DFT results

## TiPt8 (space group I4/mmm), +1% uniaxial strain along [001]
DFT-PBEsol results
volume: 14.9 Å³/atom
lab value: unstrained TiPt8 (I4/mmm): volume = 14.96 Å³/atom (diffraction)

## tetragonal Sr4Sn3O10 (space group I4/mmm, tetragonal), +0.8% (100) biaxial strain
DFT-PBEsol results
volume: 14.1 Å³/atom

## rhombohedral MgAgPt3Si (space group R3m, rhombohedral)
r2SCAN+D3(BJ) results
volume: 15.8 Å³/atom

## orthorhombic RhAu4 (space group Immm, orthorhombic)
DFT (r2SCAN) results
volume: 16.7 Å³/atom

## cubic ScNiLiAl (space group F-43m, cubic)
BEEF-vdW results
volume: 14.8 Å³/atom

## cubic Zr3TiS (space group Pm-3m, cubic)
DFT-PBEsol results
volume: 21.6 Å³/atom

## tetragonal BaMgIn3 (space group I-4m2, tetragonal), P = 1 GPa
DFT-PBEsol results
volume: 27.7 Å³/atom

## orthorhombic InGa6As5Sb2 (space group Imm2, orthorhombic)
DFT-PBEsol results
volume: 25.1 Å³/atom

## tetragonal Fe4Ir (space group I4/m, tetragonal), +2.4% (100) biaxial strain
DFT-PBEsol results
volume: 12.1 Å³/atom

## Sc4CoPd2Zn (space group R-3m)
HISS+SOC results
remark: doubtful: the cells may be in different spin or electronic states, so their differences needn't come from the stated change
volume: 17.7 Å³/atom

## Ga4AlAs5 (space group I-4), +1.5% biaxial strain in the (001) plane
DFT (r2SCAN) results
volume: 23.2 Å³/atom

## monoclinic CH4N2O (space group P2_1/c, monoclinic)
HSE06+D3 results
volume: 8.9 Å³/atom

## rhombohedral Al7P2As3Sb2 (space group R3m, rhombohedral)
GFN1-xTB (tight binding) results
volume: 22.5 Å³/atom

## Cu4ZnSn (space group P-1)
DFT (r2SCAN) results
volume: 13.7 Å³/atom

## tetragonal CsK2AsO4 (space group I-42m, tetragonal), uniaxial strain ∥ [110]: -0.5%
DFT-PBEsol results
volume: 20.0 Å³/atom

## zincblende SnTe
PET-MAD-S 1.6 (machine-learned potential) results
volume: 46.0 Å³/atom
lab value: SnTe (Fm-3m): volume = 31.45 Å³/atom (diffraction)